{"compound": "Tl5PbSi3", "space_group": "R3m", "method": "DFT-r2SCAN", "volume per atom [Å3/atom]": 29.5}
{"compound": "CuCoScF7", "space_group": "P-1, triclinic", "method": "r2SCAN+U", "volume per atom [Å3/atom]": 12.3}
{"compound": "LaAgRuO4", "space_group": "Pmc2_1, orthorhombic", "system": "nonmagnetic calculation", "method": "DFT-r2SCAN", "volume per atom [Å3/atom]": 13.6}
{"compound": "Cu3FeGa2Rh2O9", "space_group": "P-6m2, hexagonal", "method": "r2SCAN+U", "volume per atom [Å3/atom]": 11.3}
{"compound": "Ti4O3N2", "space_group": "Pmmm, orthorhombic", "method": "DFT-r2SCAN", "volume per atom [Å3/atom]": 10.0}
{"compound": "phenakite-type FLiBe", "experiment": "volume 10.82 Å³/atom (diffraction)", "method": "r2SCAN+rVV10", "volume per atom [Å3/atom]": 10.6}
{"compound": "CdMoTe2", "space_group": "R-3m, rhombohedral", "method": "r2SCAN+rVV10", "volume per atom [Å3/atom]": 25.6}
{"compound": "MgOs2O6", "space_group": "R3, rhombohedral", "method": "DFT-HSE06", "volume per atom [Å3/atom]": 11.1}
{"compound": "La2CuTiO6", "space_group": "C2/c, monoclinic", "method": "DFT-HSE06", "volume per atom [Å3/atom]": 12.1}
{"compound": "(C4H4N2)(As4O6)2", "space_group": "C2/m, monoclinic", "method": "HSE06+D3", "volume per atom [Å3/atom]": 15.3}
{"compound": "ordered Hf0.5Zr1.5C", "space_group": "Pmn2_1, orthorhombic", "method": "DFT-r2SCAN", "volume per atom [Å3/atom]": 17.0}
{"compound": "MgSnAsP", "space_group": "I2_12_12_1, orthorhombic", "method": "r2SCAN+rVV10", "volume per atom [Å3/atom]": 26.0}